DFT results

crystal; symmetry; system; method; remark; result; experiment
rhombohedral CdHgS₂; R3m; at 6 GPa; Stillinger-Weber (force field); without LO-TO splitting; ω_max(Γ) 403 cm^-1; -
In4SiO8; C2/m; -; DFT (PBEsol); -; atomic volume 13.0 Å³ per atom; -
tetragonal CsKRb₂Li₄Te₄; I4mm; -; DFT (r2SCAN); -; static dielectric constant κ 8.3; -
tetragonal RhCdAuZn₃; I4/mmm; -; hybrid DFT (HSE06); -; theoretical band gap 0.00 eV; -
ZrTi4NbN6; P3m1; -; DFT (r2SCAN); -; atomic volume 10.1 Å³ per atom; -
tetragonal AgZn₃; I4/mmm; -; HSE03+SOC; -; density of states within about 0.2 eV of the Fermi energy 0.284 states/eV per atom; -
monoclinic HfZr₂GeO₈; P2/m; -; N12; -; atomic volume 11.6 Å³ per atom; -
tetragonal MgTaAu₂; P4/mmm; -; HSE03; -; "density of states within about 0.2 eV of the Fermi energy 0.498 states/eV per atom; average electron speed at the Fermi level 7.278 10⁵ m/s"; -
trigonal CdHgBe₂Te₄; P3m1; -; PET-MAD-S 1.6 (machine-learned potential); -; frequency of the lowest Γ-point optical mode (negative values denote imaginary frequencies) 22.25 cm^-1; -
monoclinic ScMo₅; C2/m; +1.5% biaxial strain in the (001) plane, other dimensions held; HSEsol; -; "density of states within about 0.2 eV of the Fermi energy 0.551 states/eV per atom; elastic strain energy 11.86 meV per atom; average in-plane stress (tensile positive) 7.704 GPa"; -
MgCd4SSe4; Imm2; -; DFT (r2SCAN); -; electron effective mass m* 0.13 m_0; -
rhombohedral Pb₃Hg₂SSe₄; R3m; on the lattice of Cd3Hg2SSe4; hybrid DFT (HSE06); -; theoretical band gap 0.42 eV; -
cubic BaLaAl₂O₆; Fm3̄m; -; DFT (PBEsol); -; "polycrystalline Poisson's ratio ν (Hill average) 0.306; polycrystalline longitudinal sound velocity 6.669 km s⁻¹; transverse acoustic velocity vT in polycrystalline form 3.524 km s⁻¹; θD from the mean sound velocity 523.8 K"; -
ZrO2; Pca21; +0.5% biaxial strain in the (010) plane; DSH; -; theoretical min. direct gap 6.608 eV; unstrained ZrO2 (monoclinic, P21/c): smallest direct gap 5.3 eV (electron energy loss spectroscopy)
SnGe2Si5; P-42m; +1% uniaxial strain along [001]; SG4; -; "elastic strain energy 0.587 meV per atom; axial stress under uniaxial loading (tensile positive) 0.885 GPa"; -
MgTiAuAg; F-43m; -; rVV10; -; E_form -0.28 eV per atom; -
Ca2Pd; I4/mmm; -; DFT (r2SCAN); -; E_form -0.48 eV per atom; -
BaBi2O6; P-31m; -; hybrid DFT (HSE06); -; E_form -1.32 eV per atom; -
wurtz-stannite Ag₂ZnSiS₄; -; -; DFT (PBEsol); -; bulk modulus K 71 GPa; -
BiInSb2Se6; Imm2; -; rVV10; doubtful: it includes the strain energy of another functional's geometry; E_form -0.15 eV per atom; -
trigonal Mg₃AuCu₂; P3̄m1; -; DFT (r2SCAN); -; "ρab (phonon-limited, 300 K) 5.368 micro-ohm cm; phonon-limited electrical resistivity ρc at 300 K 5.372 micro-ohm cm; electron-phonon mass enhancement parameter λ 0.308; 300 K electron mean free path 18.63 nm"; -
tetragonal Sr₂Au₂MgO₂Se₂; I4/mmm; -; DFT (PBEsol); without LO-TO splitting; ω_max(Γ) 513 cm^-1; -
trigonal Ga₃AlP₂Sb₂; P3m1; -2% uniaxial strain along [11-20]; hybrid DFT (HSE06); -; "elastic strain energy 3.322 meV per atom; axial stress under uniaxial loading (tensile positive) -2.216 GPa"; -
In2Ga2AsBi3; Pmm2; -; N12; -; E_form 0.05 eV per atom; -